Computed values

According to r²SCAN+U and HSE06, monoclinic CeO4Ta has an optical permittivity ε_opt of 4.46, an ε_ionic of 33.3, a refractive index of 2.11, a birefringence magnitude of 0.049, a sub-bandgap reflectance of 0.128 and an electronic polarizability volume of 10.3 Å³ per formula unit.
Measurements on Y2Si2O7 (phase not stated) find a refractive index of 1.738 (at 589 nm, middle principal value). At the DFT-HSE06 level, gamma-Y2Si2O7 [P21/c] shows an optical permittivity ε_opt of 2.97, a refractive index of 1.72, a birefringence magnitude of 0.051, a sub-bandgap reflectance of 0.071 and an electronic polarizability volume of 13.4 Å³ per formula unit.
According to r²SCAN and r²SCAN+rVV10, PrRbSe2 [R-3m, rhombohedral] has an optical permittivity ε_opt of 5.04, an ε_ionic of 7.18, a refractive index of 2.24, a birefringence magnitude of 0.303, a sub-bandgap reflectance of 0.147 and an electronic polarizability volume of 17.9 Å³ per formula unit.
According to r²SCAN and r²SCAN+rVV10, ClH2O2Tm [P2_1/m, monoclinic] has an optical permittivity ε_opt of 3.31, an ε_ionic of 5.98, a refractive index of 1.82, a birefringence magnitude of 0.069, a sub-bandgap reflectance of 0.085 and an electronic polarizability volume of 7.00 Å³ per formula unit.
Experimentally, MgMoO4 (C2/m) has a refractive index of 1.84 (powder, at 589 nm, greatest principal value, grain immersion in white light). At the DFT-HSE06 level, MgMoO4 [P2/c, monoclinic] shows an optical permittivity ε_opt of 4.02, a refractive index of 2.01, a birefringence magnitude of 0.264, a sub-bandgap reflectance of 0.112 and an electronic polarizability volume of 8.77 Å³ per formula unit.
According to DFT-HSE06, beta-AgVO3 [Cm] has an optical permittivity ε_opt of 5.21, a refractive index of 2.28, a birefringence magnitude of 0.136, a sub-bandgap reflectance of 0.153 and an electronic polarizability volume of 8.69 Å³ per formula unit.
At the PBEsol+U level, CuF4Sr [I4/mcm, tetragonal] shows an optical permittivity ε_opt of 2.47, an ε_ionic of 4.55, a refractive index of 1.57, a birefringence magnitude of 0.035, a sub-bandgap reflectance of 0.049 and an electronic polarizability volume of 6.60 Å³ per formula unit.
According to DFT-HSE06, LaVN3 [P1] has an optical permittivity ε_opt of 9.12, a refractive index of 3.02, a birefringence magnitude of 0.316, a sub-bandgap reflectance of 0.253 and an electronic polarizability volume of 11.2 Å³ per formula unit.
According to DFT-HSE06, Lu2O7V2 [P1, triclinic] has an optical permittivity ε_opt of 4.52, a refractive index of 2.13, a birefringence magnitude of 0.480, a sub-bandgap reflectance of 0.130 and an electronic polarizability volume of 19.7 Å³ per formula unit.
At the r²SCAN+U and HSE06 level, Ca2NbO6V [P2_1/c, monoclinic] shows an optical permittivity ε_opt of 4.79, an ε_ionic of 21.9, a refractive index of 2.19, a birefringence magnitude of 0.032, a sub-bandgap reflectance of 0.139 and an electronic polarizability volume of 15.5 Å³ per formula unit.
According to r²SCAN and r²SCAN+rVV10, Ag(C2H6N2S)(CN) [P-1, triclinic] has an optical permittivity ε_opt of 3.19, an ε_ionic of 1.53, a refractive index of 1.79, a birefringence magnitude of 0.278, a sub-bandgap reflectance of 0.080 and an electronic polarizability volume of 15.7 Å³ per formula unit.
At the r²SCAN+U and HSE06 level, F6K2NaV [R-3m, rhombohedral] (remark: has imaginary modes) shows an optical permittivity ε_opt of 2.04, a refractive index of 1.43, a birefringence magnitude of 0.003, a sub-bandgap reflectance of 0.031, an electronic polarizability volume of 8.76 Å³ per formula unit and a highest polar longitudinal optical phonon frequency of 606 cm-1.